First-principles data

FePO4 (I-4) / r2SCAN+U / density 2.51 g/cm³ [experimental value: FePO4 (α, trigonal, P3121): density 3.02 g/cm³]
FeMnO$_3$ (P-1) / r2SCAN+U / net magnetic moment 0.2 μB per atom
Th2O3I2 (P-3m1) / r2SCAN+rVV10 / density 7.75 g/cm³ / energy above competing phases 113 meV/atom / cohesive energy 6.59 eV/atom
Ga$_2$SrSe$_4$ (I422) / DD-r2SCANH with spin-orbit coupling / excess of the least direct gap over the band gap by DD-r2SCANH 0.30 eV
FeTiP (P-62m) / DFT (r2SCAN) / shear modulus 120 GPa / Young's modulus 295 GPa
V$_6$Ge$_2$C (P-62m) / DFT (r2SCAN) / net magnetic moment 0.1 μB per atom
Pt$_3$CrGe (P4/nmm) / DFT-PBE / largest atomic moment 2.55 μB / magnetisation 0.00 T / size of the spin polarisation at Fermi level 0.0 % / lead of parallel spins over the best other order -386 meV per magnetic atom
NaO$_4$ (C2/m) / DFT (r2SCAN) / formation energy -0.5 eV per atom
RbCs$_6$S$_3$ (R-3) / DFT-PBE / volume 50 Å³ per atom
Cr$_3$Li$_4$F$_{12}$ (P-1) / r2SCAN+U / volume 10 Å³ per atom
V$_2$Li$_4$O$_7$ (C2/m) / DFT-PBE / formation energy -2.4 eV per atom
Pb2ZnTeO6 (R3) / hybrid DFT (HSE06) / volume 13 Å³ per atom
AlSi$_2$N$_3$H$_2$ (Cmc2$_1$) / DFT-PBE / density 2.08 g/cm³ / energy above competing phases 88 meV/atom / cohesive energy 4.84 eV/atom
Au$_2$Na$_3$O$_4$F (C2/m) / DFT (r2SCAN) / formation energy -1.3 eV per atom
Pd$_4$CoP (Cmcm) / DFT (r2SCAN) / density 10.03 g/cm³ / cohesive energy 4.29 eV/atom / states at Fermi level 0.439 per eV per atom
Sn$_2$ZrS$_6$ (P-31m) / r2SCAN+rVV10 / volume 23 Å³ per atom
ThRu2B2 (Fddd), (111) surface / DFT (r2SCAN) / surface energy 1.9 J/m²
Ti2N2BrCl (Pmmn), gap: HSE06, wavelength: 589, thickness: 500 / an independent-particle absorption spectrum (r2SCAN+D3, shifted to HSE06's gap) / theoretical height of the onset of absorption above the band gap 0.38 eV / spread of the onset of absorption between polarisations 1.60 eV / absorption coefficient at 589 nm 5.26 per μm / limiting solar efficiency of a film 500 nm thick 21.8 %
Ga$_3$ScN$_4$ (Pm-3m) / hybrid DFT (HSE06) / theoretical least direct gap 1.32 eV
LaAc2Al3 (P63/mmc) / DFT (r2SCAN) / formation energy -0.3 eV per atom
PdLiCs$_2$Cl$_6$ (P4/mmm) / r2SCAN+rVV10 / formation energy -1.7 eV per atom
FeCaF$_5$ (C2/c) / DFT (r2SCAN) / density 3.14 g/cm³ / cohesive energy 4.89 eV/atom [experimental value: FeCaF5 (P21/c): density 3.22 g/cm³]
β′-MoO$_3$ (P2$_1$/c) / DD-r2SCANH with spin-orbit coupling / theoretical band gap 3.2 eV [experimental value: MoO3 (orthorhombic layered, Pnma): band gap 3.0 eV]
Pb$_3$Ba (R-3m) / r2SCAN+rVV10 / density 9.47 g/cm³ / energy above competing phases -17 meV/atom / cohesive energy 3.39 eV/atom / states at Fermi level 0.47 per eV per atom [experimental value: density 9.62 g/cm³ (Mg3In type, single crystal, X-ray density, single-crystal X-ray diffraction)]
Zn2AlSbN4 (I-4) / r2SCANh / formation energy -0.4 eV per atom
LuSBr (Pmmn) / DFT-PBE / volume 33 Å³ per atom
TiCs$_2$F$_6$ (P-3m1) / HSEsol / volume 18 Å³ per atom [experimental value: volume 18.59 Å³/atom (295 K, diffraction)]
Mn$_4$MgLa$_4$I (P4/m) / DFT-PBE / density 5.91 g/cm³ / energy above competing phases 350 meV/atom / cohesive energy 3.43 eV/atom / states at Fermi level 1.12 per eV per atom
CdAgBS$_3$ (C222$_1$) / r2SCANh / theoretical band gap 2.5 eV
Ni$_7$O$_8$ (Fm-3m) / r2SCAN+U / formation energy -1.2 eV per atom
Pd$_5$BaGe$_3$ (Cmcm), NM calculation / DFT (r2SCAN) / density 8.70 g/cm³ / cohesive energy 4.45 eV/atom / states at Fermi level 0.40 per eV per atom
WCd$_2$MgO$_6$ (R3) / r2SCANh / theoretical band gap 3.6 eV